{"formula": "tetragonal CaZr(AsO4)2 (332) surface", "sg": "I-4m2, No. 119", "case": "outermost layer O, subsurface O and 2 O, from the bulk band edges", "xc": "DFT (r2SCAN)", "ionization potential (IP) [eV]": 7.46}
{"formula": "monoclinic AgPtF5 (010) surface", "sg": "C2/c, No. 15", "case": "outermost layer 2 F, subsurface Ag, from the bulk band edges", "xc": "DFT (r2SCAN)", "ionization potential (IP) [eV]": 7.18}
{"formula": "cubic Ru2HfSi (111) surface", "sg": "Fm-3m, No. 225", "case": "outermost layer a half-occupied layer of Ru, subsurface Si, from the bulk band edges", "xc": "DFT (r2SCAN)", "ionization potential (IP) [eV]": 4.32}
{"formula": "trigonal Li2NbF6 (10-10) surface", "sg": "P-31m, No. 162", "case": "outermost layer LiF2, subsurface NbF2, from the bulk band edges", "xc": "DFT (r2SCAN)", "ionization potential (IP) [eV]": 3.90}
{"formula": "TiO2-II (110) surface", "case": "outermost layer O, subsurface Ti, from the bulk band edges", "xc": "hybrid DFT (HSE06)", "ionization potential (IP) [eV]": 8.03, "measured": "TiO2 (P42/mnm): ionisation energy = 8.2 eV ((110) face)"}
{"formula": "tetragonal Cu2GaAlSe4 (103) surface", "sg": "I-42m, No. 121", "case": "outermost layer a half-occupied layer of Cu, subsurface Se and Ga, from the bulk band edges", "xc": "hybrid DFT (HSE06)", "ionization potential (IP) [eV]": 5.50}
{"formula": "monoclinic KHoW2O8 (001) surface", "case": "outermost layer O, subsurface O and O, from the bulk band edges", "xc": "hybrid DFT (HSE06)", "remark": "4f levels left out", "ionization potential (IP) [eV]": 8.60}
{"formula": "orthorhombic La2Se2S (010) surface", "sg": "Cmc21, No. 36", "case": "outermost layer Se, subsurface La, from the bulk band edges", "xc": "hybrid DFT (HSE06)", "ionization potential (IP) [eV]": 6.12}
{"formula": "orthorhombic BaNiO2 (110) surface", "sg": "Cmcm, No. 63", "case": "outermost layer Ba, subsurface O, from the bulk band edges", "xc": "r2SCAN+U", "ionization potential (IP) [eV]": 2.28}
{"formula": "orthorhombic BaGa2Sb2 (100) surface", "sg": "Pnma, No. 62", "case": "outermost layer Sb, subsurface Ga, from the bulk band edges", "xc": "hybrid DFT (HSE06)", "ionization potential (IP) [eV]": 4.66}
{"formula": "AgMg2InSe4", "sg": "Cm", "case": "(001) surface, ending in Mg over Se, from the bulk band edges", "xc": "hybrid DFT (HSE06)", "ionization potential (IP) [eV]": 5.31}
{"formula": "rhombohedral Zn3GaAlSe6 (11-20) surface", "sg": "R3, No. 146", "case": "outermost layer Zn, subsurface Zn2Se3, from the bulk band edges", "xc": "DFT (r2SCAN)", "ionization potential (IP) [eV]": 6.10}
{"formula": "monoclinic Cu2GaAlSe2S2 (110) surface", "sg": "C2, No. 5", "case": "outermost layer Se, subsurface Ga, from the bulk band edges", "xc": "hybrid DFT (HSE06)", "ionization potential (IP) [eV]": 5.97}
{"formula": "NiRe2O8", "sg": "C2/m", "case": "(110) surface, ending in half a plane of O over half a plane of O and Re, from the bulk band edges", "xc": "hybrid DFT (HSE06)", "ionization potential (IP) [eV]": 9.68}
{"formula": "tetragonal Cu2BeSnS4 (001) surface", "sg": "I-42m, No. 121", "case": "outermost layer a half-occupied layer of Cu, subsurface 2 S, from the bulk band edges", "xc": "DFT (r2SCAN)", "ionization potential (IP) [eV]": 4.68}
{"formula": "Zn2Ge3O8", "sg": "P4332", "case": "(100) surface, ending in half a plane of Zn over Ge3O8, 2 Zn, Ge3O8, 2 Zn, Ge3O8, 2 Zn and Ge3O8, from the bulk band edges", "xc": "DFT (r2SCAN)", "ionization potential (IP) [eV]": 7.54}